When Zr2PdAl2 (P4/mbm) is calculated with EAM (force field), the lowest optical-branch frequency at the BZ center (negative for an imaginary mode) is -37.31 cm^-1.

When Ta3Ti2 (I4/mmm, #139) is calculated with PBEsol, the lowest optical-branch frequency at the BZ center (negative for an imaginary mode) is 67.21 cm^-1.

When As2Co4P2S3Se (P1, #1) is calculated with PBEsol, the formation energy from the elements is -0.6 eV per atom.

When AsCdGePSn (P1, #1) is calculated with HSE06, the atomic volume is 24 A^3/atom.

We ran MACE-MPA-0 (machine-learned potential) on Al3Fe6Si2V (Cmmm, #65) and found that its formation energy from the elements is -0.4 eV per atom.

When AcLa2Na3Te6 (C2/m, #12) is calculated with PBEsol, the mh* (harmonic average over directions) is 0.824 mₑ, the G_VRH is 15.66 GPa, the modulus of elasticity (Hill average) is 39.61 GPa, the maximum zone-centre vibrational frequency of the computational cell is 149.9 cm^-1, the ΔE_mix vs. R-3m NaAcTe2 and R-3m NaLaTe2 is 1.759 meV atom⁻¹ and the Poisson's ratio (Voigt–Reuss–Hill average) is 0.265.

We ran PBEsol on MoNb3W2 (P2/m, #10) (remark: without LO-TO splitting) and found that its highest phonon wavenumber at q = 0 (without LO–TO splitting) is 249 cm^-1.

We ran optB88-vdW on BiLiS (P21/m, #11) and found that its bulk modulus is 24 GPa.

When BaPdZn2 (R-3m, #166) (+1.2% biaxial strain in the (0001) plane) is calculated with r2SCAN+SOC, the density of electronic states g(E) within roughly 0.2 eV on either side of the Fermi level is 0.550 states/eV per atom, the Fermi velocity averaged over the Fermi surface is 5.265 10⁵ m/s, the energy difference ΔE with respect to the unstrained lattice is 3.052 meV atom⁻¹ and the mean in-plane stress (negative in compression) is 1.702 GPa.

When CuHfP2 (P4/nmm, #129) is calculated with PBEsol, the atomic volume is 14 A^3/atom.

As measured, unstrained B2Co3Sc (P6/mmm) has a volume of 10.23 Å³/atom (diffraction). We ran r2SCAN on B2Co3Sc (P6/mmm, #191) (+2% uniaxial strain along [11-20]) and found that its atomic volume is 10 A^3/atom.

We ran MACE-MPA-0 (machine-learned potential) on BIn3N3P (P3m1, #156) (-2% biaxial strain in the (11-20) plane) and found that its atomic volume is 15 A^3/atom.

When YRuPO (P4/nmm) is calculated with PBEsol, the lowest optical-branch frequency at the BZ center (negative for an imaginary mode) is 59.52 cm^-1, the e-ph resistivity at room temperature (I ∥ ab) is 35.26 uOhm cm, the phonon-limited resistivity along the c axis at room temperature is 1462 uOhm cm, the electron-phonon coupling constant λ is 0.483 and the electronic mean free path ℓ at room temperature is 5.772 nm.

When Nb2NiOsSn2 (I-42d, #122) is calculated with PBEsol (remark: doubtful: the gap is so narrow that the bands may be inverted), the mh* (harmonic average over directions) is 0.360 mₑ.

We ran r2SCAN on Hg4S2SeTe (I-4, #82) (remark: without LO-TO splitting) and found that its highest phonon wavenumber at q = 0 (without LO–TO splitting) is 252 cm^-1.

We ran HSE06 on GaIn3S3Se (Pm, #6) (-3% biaxial strain in the (001) plane) and found that its atomic volume is 24 A^3/atom.

We ran r2SCAN on Fe5Al3 (Im-3m) (remark: without LO-TO splitting) and found that its highest phonon wavenumber at q = 0 (without LO–TO splitting) is 376 cm^-1.

When Al3AsGaN3 (P3m1, #156) (-2.4% biaxial strain in the (0001) plane, other dimensions held) is calculated with HSE06 (remark: doubtful), the energy difference ΔE with respect to the unstrained lattice is 16.87 meV atom⁻¹.

When CuSiZn2 (Pmm2, #25) (on the lattice of CuZn2Al) is calculated with LDA (VWN), the density of electronic states g(E) within roughly 0.2 eV on either side of the Fermi level is 0.345 states/eV per atom.

We ran r2SCAN on CdPdRhSc (F-43m, #216) and found that its lowest optical-branch frequency at the BZ center (negative for an imaginary mode) is 133.6 cm^-1.

When Ag2HgPbTe4 (I-42m, #121) is calculated with HSE06, the density of electronic states g(E) within roughly 0.2 eV on either side of the Fermi level is 0.089 states/eV per atom.

When BCZr2 (Pmma, #51) is calculated with HISS+SOC, the calculated band gap Eg is 0.0 eV.

When MoV2W (Fm-3m, #225) (at 3 GPa) is calculated with r2SCAN+SOC, the density of electronic states g(E) within roughly 0.2 eV on either side of the Fermi level is 0.741 states/eV per atom and the Fermi velocity averaged over the Fermi surface is 5.958 10⁵ m/s.

We ran r2SCAN on AsGa2InP2 (I-4m2, #119) (at 3 GPa) and found that its atomic volume is 22 A^3/atom.